Computed values

Pb₂MgMoO₆ (space group C2/m, no. 12) | revPBE+U | ΔE relative to I4/m: -2.51 meV per atom
CoNi₂Fe₂ (space group I4/mmm, no. 139) | PBE | direction-averaged resistivity scaling figure of merit (ρ0λ): 9.810 10⁻¹⁶ Ω m² | basal-plane ρλ: 9.222 10⁻¹⁶ Ω m² | ρλ along the c-axis: 11.25 10⁻¹⁶ Ω m²
Rb2MoO4 (space group C2/m), +2.25% uniaxial strain along [100] | PBEsol | V/N: 20.0 Å³/atom [expt.: unstrained Rb2MoO4 (C2/m): volume 20.24 Å³/atom (diffraction)]
NaNbS₂ (space group P6₃/mmc, no. 194) | PBEsol | K0: 84 GPa
InAl₂ (space group P-3m1, no. 164) | PBEsol | E_f: 0.14 eV per atom
Ba₂TiSnO₆ (space group P4/mmm, no. 123) | LDA (remark: doubtful: it includes the strain energy of another functional's geometry) | E_f: -3.00 eV per atom
C₂Si₃ (space group R-3m, no. 166) | PET-OMat-S (machine-learned potential) (remark: without LO-TO splitting) | ω_max(Γ): 1047 1/cm
AlBN₂ (space group Amm2, no. 38) | rev-vdW-DF2 | cell length a: 6.116 angstrom | lattice parameter b: 2.790 angstrom | unit-cell parameter c: 15.00 angstrom | density ρ: 2.562 g cm⁻³ | mean nearest-neighbor separation: 1.560 angstrom